Computed values

With r2SCAN, we obtain for delta1-MoN a cell volume per atom of 10.1 Å^3/atom. Experiment gives MoN (P63mc) a volume of 10.01 Å³/atom (diffraction). With r2SCAN, we obtain for PdH (space group R-3m, #166) a cell volume per atom of 9.4 Å^3/atom. Measurements on PdH (Fm-3m) find a volume of 8.12 Å³/atom (diffraction). With r2SCAN+D4, we obtain for Cd3Sb2S4Br4 (space group C2/m, #12) a cell volume per atom of 26.8 Å^3/atom. Calculations on Zn7Al (space group R-3m, #166) with r2SCAN yield a cell volume per atom of 14.6 Å^3/atom. Calculations on Sc2GeTe (space group R-3m) with r2SCAN+rVV10 yield a cell volume per atom of 23.1 Å^3/atom. With HSE06, we obtain for CsTi2O3F3 (space group F-43m, #216) a cell volume per atom of 15.2 Å^3/atom. Calculations on CsRb2Ag3Sb2 (space group R3m, #160) with r2SCAN+rVV10 yield a cell volume per atom of 34.2 Å^3/atom. Calculations on RbInGe (space group P63/mmc, #194) with r2SCAN+rVV10 yield a cell volume per atom of 34.0 Å^3/atom. With r2SCAN, we obtain for AlSnF5 (space group C2/c, #15) a cell volume per atom of 13.4 Å^3/atom. Calculations on Ni2AlSi (space group P4/mmm, #123) with r2SCAN yield a cell volume per atom of 11.3 Å^3/atom. Calculations on Hg8Sb3O4F15 (space group P1) with r2SCAN yield a cell volume per atom of 20.1 Å^3/atom. Calculations on InTaSeS (space group P3m1) with r2SCAN yield a cell volume per atom of 22.4 Å^3/atom.